DFT results

Ba2CrNbS4O2 (space group I4/mmm) was studied in DFT (r2SCAN) (remark: not the ground state), where its energy of formation equals -2.04 eV per atom.

HgCd$_{4}$STe$_{4}$ (space group #160) (+1.6% (0001) biaxial strain) was studied in GAM, where its volume equals 37.0 Å³ per atom.

Within HSE12s, Mo$_{4}$InC$_{2}$As (space group #187) is found to have a density of states within about 0.2 eV of the Fermi level of 0.482 states/eV per atom.

Ag2CdSe4 (space group I41/a) was studied in DFT (r2SCAN) (remark: doubtful: the cell's symmetry or starting geometry may have kept it from a lower structure), where its lattice constant a equals 7.099 Å, its lattice constant c equals 12.86 Å, its density equals 6.602 g/cm³, its mean distance to the nearest neighbour equals 2.553 Å, its shortest distance from Ag to its first shell of neighbours equals 2.507 Å and its longest distance from Ag to its first shell of neighbours equals 2.538 Å.

Ru$_{2}$RhNiAl$_{4}$ (space group #25) was studied in DFT (PBEsol), where its resistivity at 300 K equals 5.5 μΩ cm.

purple plague (AuAl$_{2}$) (space group #225) (-0.5% (111) biaxial strain) was studied in PET-OMat-S (machine-learned potential), where its volume equals 18.5 Å³ per atom. When unstrained AuAl2 (Fm-3m) is measured, the volume is 18.00 Å³/atom (diffraction).

Nb$_{3}$Ru$_{4}$Cu (space group #139) (-3.6% (001) biaxial strain) was studied in DFT (PBEsol), where its lowest optical phonon at the zone centre (negative if imaginary) equals 116.0 cm⁻¹.

VClBr$_{3}$ (space group #31) (at 4 GPa) was studied in SCAN+rVV10, where its volume equals 25.8 Å³ per atom.

Within SOGGA, InAl3P2As2 (space group Cm) is found to have a calculated band gap of 1.31 eV.

Within DD-RSH-CAM, ScAl$_{5}$N$_{6}$ (space group #115) ((110) in-plane biaxial strain of +1.6%, no out-of-plane cell relaxation) is found to have a calculated smallest direct gap of 4.667 eV.

Within TM, K2TlTaSe4 (space group I-42m) is found to have a mean electron mass of 1.02 electron masses.

Within DFT (PBEsol), MgCdZn$_{2}$S$_{4}$ (space group #160) (uniaxial strain ε = -3.6% along [11-20]) is found to have a static permittivity of 8.7.

Within hybrid DFT (HSE06), Pt$_{2}$Pd$_{2}$Zn (space group #71) is found to have an energy of formation of -0.33 eV per atom.

GeSbSe$_{3}$ (space group #160) was studied in rVV10, where its density equals 5.505 g/cm³, its mean distance to the nearest neighbour equals 2.789 Å, its lattice constant a equals 3.964 Å, its lattice constant c equals 28.68 Å and its mean distance from the Se site to its first shell of neighbours equals 2.871 Å.

Within HSE06+D3(BJ), Nb3MoS8 (space group R3m) (+1.5% biaxial strain in the (0001) plane) is found to have a calculated band gap of 0.00 eV.

BaSrPd$_{2}$As$_{2}$ (space group #164) was studied in SCAN+rVV10, where its energy of formation equals -1.08 eV per atom.

Within MS-B86bl, BaZnCuSi (space group R3m) is found to have an energy of formation of -0.18 eV per atom.

Within BEEF-vdW, BaSnZnSb2 (space group Cmc21) (at 3 GPa) is found to have a volume of 29.9 Å³ per atom.

Ba$_{2}$IrO$_{4}$ (space group #139) was studied in rMS-RPBEl, where its calculated band gap equals 0.00 eV. When Ba2IrO4 (I4/mmm) is measured, the band gap is 0.11 eV (film, 295 K, optical absorption edge).

Within DFT (LDA), HRhS$_{2}$ (space group #31) is found to have an energy of formation of -0.50 eV per atom.

CrRh$_{4}$CuGa$_{2}$ (space group #123) (at 10 GPa) was studied in DFT (r2SCAN), where its lattice constant a equals 4.146 Å, its lattice constant c equals 5.922 Å, its density equals 10.88 g/cm³, its mean distance to the nearest neighbour equals 2.547 Å, its shortest distance from Cu to its first shell of neighbours equals 2.548 Å and its longest distance from Cu to its first shell of neighbours equals 2.548 Å.

Within GW (G0W0@r2SCAN), ScYO$_{3}$ (space group #148) is found to have a calculated smallest direct gap of 6.599 eV.

Within DFT (LDA), CaSr3S4 (space group P4/mmm) is found to have an energy of formation of -2.31 eV per atom.

YAlO$_{3}$ (space group #74) was studied in DFT (PBEsol), where its calculated band gap equals 4.36 eV.